{"formula": "Cs2AgAuTe2", "sg": "P-6m2", "xc": "HSE06", "remark": "without LO-TO splitting", "top zone-centre optical mode [cm-1]": 137}
{"formula": "MnFe5", "sg": "F-43m", "case": "at 5 GPa", "xc": "OFR2", "average volume per atom [Å3/atom]": 11.5}
{"formula": "Ti3TaIn2", "sg": "P4/mmm", "case": "at 10 GPa", "xc": "PET-OMat-S (machine-learned potential)", "remark": "without LO-TO splitting", "top zone-centre optical mode [cm-1]": 266}
{"formula": "Sn8S3Se4Te", "sg": "R3m", "case": "on the lattice of Ge8S3Se4Te", "xc": "HSE06", "calculated band gap Eg [eV]": 0.00}
{"formula": "rutile MoO2", "sg": "P42/mnm", "xc": "PBEsol", "average volume per atom [Å3/atom]": 11.2, "experimental value": "volume = 11.02 Å³/atom (diffraction)"}
{"formula": "Rb2LiAlCl6", "sg": "Fm-3m", "xc": "HSE06", "average volume per atom [Å3/atom]": 24.5}
{"formula": "Mg2Zn3O5", "sg": "I-4m2", "xc": "PBEsol", "elastic constant C13 [GPa]": 122.0, "elastic constant C33 [GPa]": 156.8, "elastic constant C44 [GPa]": 67.96, "Voigt-Reuss-Hill Poisson ratio ν_VRH": 0.361, "isotropic aggregate VP [km/s]": 6.479, "transverse acoustic velocity vT in polycrystalline form [km/s]": 3.024}
{"formula": "Ga3BAsSb2P", "sg": "Pm", "xc": "PET-OMAD-S (machine-learned potential)", "shear modulus (VRH average) [GPa]": 38.03, "Young's modulus (Voigt–Reuss–Hill average) [GPa]": 95.90, "Voigt-Reuss-Hill Poisson ratio ν_VRH": 0.261, "estimated Vickers hardness (empirical correlation) [GPa]": 5.742, "isotropic aggregate VP [km/s]": 4.654, "transverse acoustic velocity vT in polycrystalline form [km/s]": 2.647}
{"formula": "C49 ZrSi2", "xc": "r2SCAN", "remark": "without LO-TO splitting", "top zone-centre optical mode [cm-1]": 454}
{"formula": "AgBS2", "sg": "I-42d", "xc": "r2SCAN", "E_f [eV per atom]": -0.34}
{"formula": "CsAcF4", "sg": "P4/mmm", "xc": "TASK", "me* [m_0]": 0.94}
{"formula": "BaRh2O6", "sg": "P-31m", "xc": "MS1", "average volume per atom [Å3/atom]": 14.9}
{"formula": "NaScSeTe", "sg": "R3m", "xc": "vdW-DF-C09", "average volume per atom [Å3/atom]": 25.2}
{"formula": "SrAuH3", "sg": "R3m", "xc": "HSE06", "mean nearest-neighbor separation [Å]": 1.881, "unit-cell parameter a [Å]": 5.514, "mean distance between the strontium site and the 9 closest atoms [Å]": 2.746}
{"formula": "SrAlSi", "sg": "I41md", "case": "on the lattice of SrGaSi", "xc": "PBEsol", "remark": "doubtful", "c-axis resistivity–mean free path product [10⁻¹⁶ Ω m²]": 19.52}
{"formula": "coesite (SiO2)", "case": "+2.4% biaxial strain in the (100) plane, other dimensions held", "xc": "r2SCAN", "mean nearest-neighbor separation [Å]": 1.624, "minimum first-shell distance around Si [Å]": 1.622, "longest Si bond length in the first coordination shell [Å]": 1.632}
{"formula": "NaBeP", "sg": "P-6m2", "xc": "PBEsol", "static k value": 11.2}
{"formula": "HfSi2", "sg": "P6422", "xc": "PBEsol+SOC", "calculated band gap Eg [eV]": 0.00, "experimental value": "HfSi2 (Cmcm): band gap = 0 eV (metallic, no gap)"}
{"formula": "SrPdNi4", "sg": "P-6m2", "xc": "PET-OMat-S (machine-learned potential)", "remark": "without LO-TO splitting", "top zone-centre optical mode [cm-1]": 261}
{"formula": "In3Y2SbTe6", "sg": "Cm", "xc": "PET-OMAD-S (machine-learned potential)", "average volume per atom [Å3/atom]": 32.5}
{"formula": "MgCdSSe", "sg": "Pmm2", "case": "+0.8% biaxial strain in the (010) plane", "xc": "r2SCAN", "wavenumber of the lowest-lying optical phonon at the Brillouin zone centre (negative if imaginary) [cm-1]": 66.81, "isotropic average of the lattice thermal conductivity tensor at 300 K [W/m-K]": 9.732, "direction-averaged lattice contribution to the thermal conductivity at 300 K with every element isotopically pure [W/m-K]": 10.13}
{"formula": "TiMo4", "sg": "R-3m", "xc": "PET-OMat-S (machine-learned potential)", "average volume per atom [Å3/atom]": 15.7}
{"formula": "Pb2Sn2TeS2Se", "sg": "Cm", "xc": "GLLB-SC", "remark": "doubtful", "me* [m_0]": 0.16}
{"formula": "CdCN2", "sg": "R-3m", "xc": "PET-OMat-S (machine-learned potential)", "average volume per atom [Å3/atom]": 13.7, "experimental value": "volume = 13.10 Å³/atom (diffraction)"}
{"formula": "Zr2P2TeSe", "sg": "Imm2", "xc": "PET-OMat-S (machine-learned potential)", "bulk modulus K [GPa]": 89}
{"formula": "PbGe3", "sg": "Cmcm", "xc": "LDA", "remark": "doubtful: it includes the strain energy of another functional's geometry", "E_f [eV per atom]": 0.16}
{"formula": "WNbZrSnS8", "sg": "P-1", "xc": "r2SCAN", "average volume per atom [Å3/atom]": 22.5}
{"formula": "Cd6BeS7", "sg": "R3m", "xc": "r2SCAN", "remark": "without LO-TO splitting", "top zone-centre optical mode [cm-1]": 615}
{"formula": "MgZrPtAg", "sg": "F-43m", "xc": "r2SCAN", "density of states N(E) averaged over approximately EF ± 0.2 eV [states/eV per atom]": 0.646, "Fermi-surface average of vF [10⁵ m/s]": 4.496, "isotropically averaged Drude plasma energy [eV]": 4.547, "orientationally averaged ρλ figure of merit [10⁻¹⁶ Ω m²]": 11.71}
{"formula": "CsNaSn2O3", "sg": "C2", "xc": "r2SCANh", "calculated band gap Eg [eV]": 2.61}
{"formula": "Nb6C2ON3", "sg": "Cm", "case": "+1.2% biaxial strain in the (001) plane", "xc": "PBEsol", "wavenumber of the lowest-lying optical phonon at the Brillouin zone centre (negative if imaginary) [cm-1]": 180.0}
{"formula": "WO3", "sg": "P-421m", "case": "-1.5% biaxial strain in the (001) plane", "xc": "r2SCAN", "calculated band gap Eg [eV]": 1.31, "experimental value": "unstrained WO3 (monoclinic, P21/c): band gap = 2.8 eV"}